Crystal, Symmetry, System, Method, Remark, Result, measured
Fe3CoPd3, "Cm, no. 8", -, PBEsol, -, "density ρ 10.10 g/cm³; mean nearest-neighbor separation 2.541 angstrom; cell parameter a 8.387 angstrom; length of lattice vector b 3.699 angstrom; lattice constant c 5.835 angstrom; ∠(a, c) of the conventional cell 97.47 deg", -
K2TaNbO6, P4/mmm, +4.5% shear strain between [110] and [001], PBE, doubtful, directionally averaged hole effective mass (harmonic mean) 1.484 m₀, -
LaMnAu2, "P4/mmm, no. 123", "under biaxial strain of +2% in the (001) plane, other dimensions fixed", PBEsol, -, mean nearest-neighbor separation 2.910 angstrom; minimum first-shell distance around Mn 2.799 angstrom; maximum distance from Mn to its first-shell neighbors 2.799 angstrom, -
Na2GaBC2, "P-6m2, no. 187", -, PBEsol, -, average DOS within approximately ±0.2 eV of the Fermi level 0.143 states/eV per atom, -
InGaAs2, "P3m1, no. 156", "under biaxial strain of +1.5% in the (11-20) plane, other dimensions fixed", PBEsol, -, energy relative to the unstrained structure 4.802 meV atom⁻¹; mean in-plane stress σ∥ (positive = tensile) 2.055 GPa, -
Au3In3Sb2, "Pmm2, no. 25", -, MACE-MPA-0 (machine-learned potential), -, lowest zone-centre optic mode frequency (negative when imaginary) 10.38 cm-1, -
Ca2FeNiO6, P4/mmm, -, BLYP, -, magnetic moment 0.37 Bohr magnetons per atom, -
Cd4SbB3O10, "Cm, no. 8", (010) plane strained biaxially by -3%, PBE, -, V/N 12.3 Å3/atom, -
HfSn2SiO8, "Pmmm, no. 47", -, PBEsol, -, directionally averaged hole effective mass (harmonic mean) 2.000 m₀, -
CaHgZn2S4, P3m1, -, PBE, -, density ρ 4.259 g/cm³; mean nearest-neighbor separation 2.451 angstrom; cell parameter a 4.056 angstrom; lattice constant c 13.67 angstrom; avg. NN distance at the Ca site (4 neighbors) 2.656 angstrom, -
Ta3Ir3Ge2Si, P-6, -, PBEsol, -, formation energy from the elements -0.52 eV/atom, -
TiRu3Al6, Amm2, +1% biaxial strain in the (010) plane, r2SCAN, -, maximum distance from Ti to its first-shell neighbors 3.154 angstrom; out-of-plane strain normal to (010) -0.648 %, -
Ga2Al2N3Sb, Pm, -, PET-MAD-S 1.6 (machine-learned potential), -, bulk modulus 75 GPa, -
Sn2SiC2, R3m, -, PBEsol, -, formation energy from the elements 1.00 eV/atom, -
B2 VRu, Pm-3m, -, LAK, -, V/N 13.9 Å3/atom, volume = 13.37 Å³/atom (diffraction)
Pd3Ni3GeSi2, "P-6, no. 174", (0001) plane strained biaxially by -1%, PBE, -, calculated VBM–CBM gap 0.00 eV, -
CsCl-type RuSi, Pm-3m, -2% uniaxial strain along [110], PBE, -, energy relative to the unstrained structure 3.211 meV atom⁻¹; tension-positive uniaxial stress -4.447 GPa, -
orthorhombic-I HfO2, -, (001) plane strained biaxially by -1.6%, CHGNet 0.3.0 (machine-learned potential), -, V/N 11.5 Å3/atom, unstrained HfO2 (Pbca): volume = 11.04 Å³/atom (diffraction)
Pb2ZrNbO6, "P4mm, no. 99", -, PBE, -, average DOS within approximately ±0.2 eV of the Fermi level 0.271 states/eV per atom, -
InSbTe3, -, "sheet, +1.5% biaxial strain in its plane", PBE, doubtful, average DOS within approximately ±0.2 eV of the Fermi level 0.082 states/eV per atom, -
Ta3N5, Cmcm, -2% biaxial strain in the (001) plane, HSE06@PBE, -, calculated VBM–CBM gap 2.27 eV, -
PbSn3Ge4, "Amm2, no. 38", -, PBE, -, density ρ 5.780 g/cm³; mean nearest-neighbor separation 2.698 angstrom; cell parameter a 4.427 angstrom; length of lattice vector b 8.843 angstrom; lattice constant c 12.53 angstrom; avg. NN distance at the Sn site (4 neighbors) 2.699 angstrom, -
Mn3SnC, "Pm-3m, no. 221", (001) plane strained biaxially by -1%, PET-OMat-S (machine-learned potential), -, energy relative to the unstrained structure 2.419 meV atom⁻¹; mean in-plane stress σ∥ (positive = tensile) -3.391 GPa, -
WTiO4, "I-4m2, no. 119", -, rSCAN, -, V/N 10.9 Å3/atom, -
In2Ga3AlP6, "P3m1, no. 156", -, PET-MAD-S 1.6 (machine-learned potential), -, formation energy from the elements -0.47 eV/atom, -
CdZnGa4O8, C2/m, +0.5% biaxial strain in the (001) plane, PBE, -, cell parameter a 10.46 angstrom; length of lattice vector b 6.181 angstrom; lattice constant c 5.990 angstrom; density ρ 6.077 g/cm³; mean nearest-neighbor separation 1.965 angstrom; minimum first-shell distance around Zn 2.113 angstrom, -
DyScTe2, "R-3m, no. 166", -, PBE, -, magnetic moment 1.08 Bohr magnetons per atom, -
Ir5CoAl6, "Cmmm, no. 65", +1% strain applied along the [100] axis, PET-OMat-S (machine-learned potential), -, energy relative to the unstrained structure 1.173 meV atom⁻¹; tension-positive uniaxial stress 2.808 GPa, -
La2ScAlO6, "P4/mmm, no. 123", pressure: 3 GPa, PBEsol, -, V/N 11.7 Å3/atom, -
Fe9MnPtPd, Pm, -, PET-OMat-S (machine-learned potential), without LO-TO splitting, top zone-centre optical mode 284 cm-1, -
SrGeF2I2, "R-3m, no. 166", -, r²SCAN+rVV10, -, calculated Eg^dir 2.604 eV, -
Sc2InN3, I4/mmm, -1.5% uniaxial strain along [001], GW (G0W0 from PBE), -, calculated Eg^dir 1.486 eV, -